Calculated properties

r2SCAN+U run on V₃Zn₂MgO₈ in P1̄, triclinic finished: net spin moment = 0.00 μ_B/atom
r²SCAN run on AuPd₂Gd in P4/mmm, tetragonal finished: volume per atom = 18.1 Å3/atom
r²SCAN run on CdSiAsP in I2₁2₁2₁, orthorhombic finished: volume per atom = 22.6 Å3/atom
GGA-PBE run on GaSe (gallium selenide) in P6̄m2, hexagonal finished: ΔEf = -0.59 eV/atom; vs observed: formation enthalpy = -159 kJ/mol, or -0.824 eV/atom (298 K)
GGA-PBE run on ZnKAs in P4/nmm, tetragonal finished: ΔEf = -0.44 eV/atom
r²SCAN run on Na₃BO₃ (sodium orthoborate) in Imm2, orthorhombic finished: net spin moment = 0.00 μ_B/atom
GGA-PBE run on Ga₂MnTc in Fm3̄m, cubic finished: highest magnetic moment on any atom = 2.94 μ_B, magnetization = 0.63 T, magnitude of the spin polarization at the Fermi level = 32 %, FM stabilisation energy against the most favourable competing order = 17 meV per magnetic atom
a learned potential, on a structure that the potential relaxed and DFT didn't run on Sn₂AuRb₂ in I4̄, tetragonal finished: V_MLIP (MLIP-relaxed geometry, not DFT-relaxed) = 43.24 Å3/atom, formation energy from a machine-learning potential on its own relaxed structure without DFT relaxation = -0.206 eV/atom, MLIP energy above competing phases (MLIP-relaxed structure, no DFT relaxation) = 98 meV per atom
r²SCAN run on Bi₂RbF₇ in Cmmm, orthorhombic finished: theoretical density = 5.54 g/cc, signed distance to the hull of all other phases (positive above) = 41 meV per atom, cohesive energy (E_coh) = 3.83 eV/atom
r²SCAN run on GaNi₃Mg₂ in P3̄m1, trigonal, ISPIN = 1 finished: ΔEf = -0.23 eV/atom
r2SCAN+rVV10 run on LaCuOSe (lanthanum copper oxyselenide) in P4/nmm, tetragonal finished: ΔEf = -2.25 eV/atom
HSE run on BeAg₄F₄ in F4̄3m, cubic finished: volume per atom = 18.8 Å3/atom